compound, symmetry, theory, average volume per atom [A^3/atom], measured
SiP2O7, P-1, r²SCAN, 11, SiP2O7 (P21/c): volume 10.88 Å³/atom (diffraction)
Cs2S2SeTi, Cmcm, r2SCAN+rVV10, 32, -
Al20Ti2Y, Fd-3m, r²SCAN, 17, -
Nb5Pd4Pt, P4/mmm, r²SCAN, 16, -
Ta6RhSb, Pm-3, r²SCAN, 18, -
EuH8KN4, C2/c, r²SCAN, 11, -
Cu2Pd4Pt5, C2/m, r²SCAN, 15, -
CoI10Y6, P-1, r2SCAN+rVV10, 36, -
Rh2RuV, P4/mmm, r²SCAN, 13, -
Fe7Si2O12, C2/c, r2SCAN+U, 10, -
La6Si11, P21/c, r²SCAN, 23, -
La5Mg8Sn8, C2/m, r²SCAN, 28, -